We ran LDA on AlMnPd₂ in Fm3̄m, cubic (lattice parameters set to MnCu₂Al values) and found that its near-Fermi-level density of states (DOS, window half-width ≈ 0.2 eV) is 0.545 states/eV per atom, its average Fermi velocity is 4.965 10⁵ m/s, its DOS spin polarization near EF is -32.23 % and its maximum local spin moment is 3.220 Bohr magnetons. Experiment gives unstrained AlMnPd2 (cubic, Pm-3m) an ordered moment of 4.4 μB (for Mn, 4.2 K). When TiZrO4 in R-3m is calculated with MACE-MPA-0 (machine-learned potential), the ΔEf is -3.17 eV/atom. In the lab, TiZrO4 (Pbcn) shows a formation enthalpy of -2024.1 kJ/mol, or -3.4964 eV/atom (298 K). We ran LDA on anti-Ruddlesden–Popper As₂Ca₄O in I4/mmm, tetragonal and found that its V/N is 21.4 Å³ per atom. We ran PBEsol on Ge₃S₃Sb₂Te₃ in Cm, monoclinic (biaxially strained by +0.75% in the (100) plane) and found that its strain energy is 0.557 meV/atom and its direction-averaged in-plane stress σip (positive for tension) is 0.560 GPa. We ran GW (G0W0@PBE) on ordered AlP₀.₅As₀.₅ in P4̄m2, tetragonal (strained +3% in shear between [001] and [110]) and found that its calculated smallest valence-to-conduction band gap at the same k-point is 2.002 eV. We ran B3LYP+D3(BJ)-ATM on YAlO₃ (yttrium orthoaluminate) in R3̄c, rhombohedral and found that its calculated band gap is 7.18 eV. When α-Si3N4 in P31c (-0.5% biaxial strain in the (10-10) plane) is calculated with PBEsol, the static dielectric constant is 8.2. Measurements on unstrained Si3N4 (α, P31c) find a static permittivity of 7.68 (CVD, at 35 GHz, density 3.15 g/cm3). When ordered Sc₀.₅Al₀.₅N in P4/mmm, tetragonal (strained +1.5% in shear between [100] and [001]) is calculated with GW (G0W0@PBE), the calculated smallest valence-to-conduction band gap at the same k-point is 1.774 eV. When Co₂FeSc in R3̄m, rhombohedral is calculated with PBE, the V/N is 13.5 Å³ per atom. When MgPb in Pmma, orthorhombic is calculated with r²SCAN (remark: without LO-TO splitting), the top zone-centre optical mode is 162 1/cm. When ordered Cd₀.₅Zn₀.₅S in P3m1, trigonal (biaxially strained by +2% in the (0001) plane) is calculated with Stillinger-Weber (force field), the V/N is 22.7 Å³ per atom. When MgGeN2 in R-3m (-1.6% uniaxial strain along [0001]) is calculated with HSEsol, the calculated smallest valence-to-conduction band gap at the same k-point is 3.971 eV. Experimentally, MgGeN2 (Pna21) has a band gap of 4.28 eV (film, optical transmittance). When C15 CaPd₂ is calculated with r²SCAN, the near-Fermi-level density of states (DOS, window half-width ≈ 0.2 eV) is 0.505 states/eV per atom and the Tm is 1506 K. Measurements on CaPd2 (Fd-3m) find a melting point of 1573 K. We ran LDA on ordered Hf₀.₂₅Ti₀.₇₅Se₂ in P4̄m2, tetragonal (under 1 GPa pressure) and found that its unit-cell parameter a is 4.391 Å, its lattice parameter c is 12.71 Å, its calculated density is 6.461 g/cm^3, its average distance from each atom to its closest neighbor is 2.546 Å and its average Ti-site bond length (8 nearest neighbors) is 2.705 Å. We ran LDA on NiPd₂PtSi₄ in Pm, monoclinic (+2% biaxial strain in (001), no Poisson relaxation) and found that its near-Fermi-level density of states (DOS, window half-width ≈ 0.2 eV) is 0.270 states/eV per atom, its strain energy is 12.65 meV/atom and its direction-averaged in-plane stress σip (positive for tension) is 7.576 GPa. When sinoite (disilicon dinitride oxide) (biaxially strained by +2% in the (001) plane) is calculated with PBEsol, the strain energy is 10.12 meV/atom and the direction-averaged in-plane stress σip (positive for tension) is 7.041 GPa.